Computed values

1. Li₃Sr₂AgTe₄ (P3̄m1): r2SCAN+rVV10 density 4.74 g/cm³, energy above competing phases 6 meV/atom, cohesive energy 3.55 eV/atom
2. TiSn₄O₆ (P4̄2₁c): r2SCAN bulk modulus 33 GPa
3. Cu₂CdSiSe₄ (I4̄2m): r2SCAN shear modulus 26 GPa, Young's modulus 69 GPa
4. Ac4Si3 (I-43d): r2SCAN+rVV10 magnetic moment 0.00 μB/atom
5. Ca₃HgZn₂Al₁₀Te₂₀ (P1), neutral V(Al): r2SCAN (remark: unsure) change of the net moment by a vacancy 0.00 μB
6. RaH₂ (Fm3̄m): HSE06 (remark: or more) least vertical distance from the holes' band to the next, near its edge, in HSE06 3.00 eV
7. AlWO₄ (C2/m), (110) surface plane, against: TiO2: HSE06, as a correction to r2SCAN+rVV10 ionisation energy by HSE06 6.53 eV, electron affinity by HSE06 4.18 eV
8. high-pressure clinoenstatite (MgSiO3) (C2/c): r2SCAN magnetic moment 0.00 μB/atom
9. NiGa2O4 (Imma): HSE06 theoretical band gap 3.07 eV [expt.: NiGa2O4 (alloy, Fd-3m): band gap 3.8 eV (film, spectroscopic ellipsometry)]
10. Heusler Co₂MnGe, (110) surface plane, slab: large: RPBE adsorption energy of O by RPBE -0.39 eV
11. TiSi₂O₆ (P6/mcc): HSE06 theoretical least direct gap 5.90 eV, density 2.32 g/cm³
12. Ca₃InO (Pm3̄m): r2SCAN (remark: the magnetic order is undecided) largest atomic moment 0.11 μB, magnetisation 0.03 T, size of the spin polarisation at Fermi level 9 %
13. Mg₂₄HgZn₇O₃₂ (P4/mmm): HSE06 theoretical band gap with spin-orbit coupling 2.56 eV
14. Li₂SnO₃ (Fddd): r2SCAN formation energy -2.06 eV/atom
15. UCo₂B₂ (I4/mmm): PBEsol volume 10.7 Å³/atom
16. CuZn₁₉SnGe₁₉N₄₀ (P1), neutral V(N): r2SCAN change of the net moment by a vacancy -1.22 μB